Computed values

## EuGe2-type calcium disilicide
PET-OMAD-S (machine-learned potential) results
compression modulus: 57 GPa

## GaY2BP4 [Pm]
r²SCAN results
lowest ω$_{opt}$(Γ) (< 0 if imaginary): -139.7 1/cm

## KRbGeAs$_{2}$ [#46]
SCAN+rVV10 results
remark: doubtful: it includes the strain energy of another functional's geometry
excess enthalpy over a mechanical mixture of Ibam Rb$_{2}$GeAs$_{2}$ and Ibam K$_{2}$GeAs$_{2}$: 3.763 meV atom⁻¹

## rubidium hexafluorobromate(V) [#166], biaxial ε$_{∥}$ = -1.5%, (10$\bar{1}$0) plane
TM results
cell volume per atom: 15.3 Å³ per atom

## As$_{4}$SiS$_{8}$ [#216], at 2 GPa
LDA results
mean high-frequency relative permittivity: 11.46
directionally averaged long-wavelength refractive index: 3.386
birefringence n$_{∥}$ − n$_{⊥}$ relative to the optic axis: 0.000

## SrO [P63/mmc], started as wurtzite
PBEsol results
energy difference ΔE vs. the rock salt (B1) structure: 73.88 meV atom⁻¹

## RuPtNi$_{2}$Ge$_{2}$ [#99]
PBEsol results
Drude ħω_p (c-axis component): 2.888 eV
(ρλ)_avg over directions: 17.43 10⁻¹⁶ Ω m²
ρλ figure of merit for basal-plane transport: 18.81 10⁻¹⁶ Ω m²
ρλ along the c-axis: 15.21 10⁻¹⁶ Ω m²
Voigt-Reuss-Hill Poisson ratio ν$_{VRH}$: 0.401

## ordered Zr$_{0.5}$Ti$_{0.5}$S$_{2}$ [#74]
WC results
remark: doubtful: it includes the strain energy of another functional's geometry
formation energy per atom: -1.56 eV/atom

## zincblende magnesium telluride
PBEsol results
calculated bandgap energy: 2.37 eV
measured: band gap 3.5 eV (quoted in the Experimental column of Table 1)

## LiNaNb2O6 [Pmm2]
HISS results
calculated bandgap energy: 3.98 eV

## ordered InP$_{0.5}$As$_{0.5}$ [#160], +3% (0001) biaxial strain, out-of-plane dimension fixed
r²SCAN results
lowest ω$_{opt}$(Γ) (< 0 if imaginary): 40.48 1/cm

## ordered In$_{0.2}$Al$_{0.8}$P$_{0.8}$As$_{0.2}$ [#160], -1% [1$\bar{1}$00] uniaxial strain
r²SCAN results
average strain perpendicular to the loading direction: 0.255 %